DFT results

PBEsol predicts that SrCaBi6 (Amm2) has a V/N of 30.4 A^3/atom.
PET-MAD-S 1.6+D3(BJ) (machine-learned potential) predicts that C48H20Cl4 (No. 2) (remark: doubtful: the cell isn't fully relaxed) has a V/N of 10.6 A^3/atom. In experiments on C48H20Cl4 (P-1), the volume is 10.75 Å³/atom (200 K, diffraction).
r2SCAN gives Cr1 Ni3 (No. 47) (+1% equibiaxial strain in (001)) a V/N of 11.2 A^3/atom.
PBEsol predicts that Br10 Cs1 P2 Rb3 (No. 25) (at 0.5 GPa) has a V/N of 33.8 A^3/atom.
r2SCAN predicts that NaRuBiSbO6 (R3) (-1.2% biaxial strain in the (0001) plane) has a V/N of 13.0 A^3/atom.
r2SCAN predicts that Ca3 Sn10 Sr3 (No. 5) has a V/N of 30.2 A^3/atom.
r2SCAN gives Co1 Fe1 Ni2 (No. 139) (-2.4% equibiaxial strain in (001)) a V/N of 10.6 A^3/atom.
vdW-DF-cx predicts that Al1 In4 N1 Sb4 (No. 160) has a V/N of 30.5 A^3/atom.
PBEsol gives P1 Ti2 (No. 62) a V/N of 14.4 A^3/atom. In the lab, P1 Ti2 (P-62m) shows a volume of 14.75 Å³/atom (diffraction).
r2SCAN+D4 gives Al1 As3 B2 (No. 186) a V/N of 16.4 A^3/atom.
rev-vdW-DF2 gives Se1 Te1 Zr1 (No. 11) (remark: doubtful: it relaxed to a cell whose proportions differ from the given one's by over 8%) a V/N of 28.1 A^3/atom.
rVV10 predicts that CClF3 (Cmc21) (at 2 GPa) has a V/N of 13.6 A^3/atom.
PBEsol predicts that Co1 Ge1 Ta1 (No. 216) has a V/N of 15.0 A^3/atom.
LDA gives Hf1 O8 Ti1 Zr2 (No. 21) (+1.5% equibiaxial strain in (010)) a V/N of 13.3 A^3/atom.
r2SCAN gives Cr1 Mo2 N4 Ti1 (No. 164) a V/N of 9.4 A^3/atom.
EAM (force field) predicts that Fe10CoPd (C2/m) (-1% uniaxial strain along [010]) has a V/N of 11.8 A^3/atom.
MACE-MPA-0 (machine-learned potential) predicts that Pt1 Te1 (No. 194) has a V/N of 22.6 A^3/atom. When Pt1 Te1 (P63/mmc) is measured, the volume is 19.93 Å³/atom (diffraction).
r2SCAN gives Ge1 Ni1 (No. 216) a V/N of 18.2 A^3/atom. Experimentally, Ge1 Ni1 (Pnma) has a volume of 13.40 Å³/atom (diffraction).
r2SCAN predicts that In1 Mg5 (No. 38) has a V/N of 22.6 A^3/atom.
HSE06 predicts that Bi1 Lu1 O4 (No. 14) (uniaxial strain ∥ [001]: +0.5%) has a V/N of 13.2 A^3/atom.
vdW-DF3-opt2 predicts that B2 CoGa has a V/N of 11.6 A^3/atom. Measurements on it find a volume of 11.92 Å³/atom (diffraction).
HSE06+D3(BJ) gives C2 I4 O2 Pt2 (No. 15) (at 2 GPa) a V/N of 24.3 A^3/atom.
r2SCAN predicts that NiAuCuIn (F-43m) has a V/N of 14.8 A^3/atom.
PBEsol gives Ca1 N4 Sr1 (No. 5) a V/N of 13.7 A^3/atom.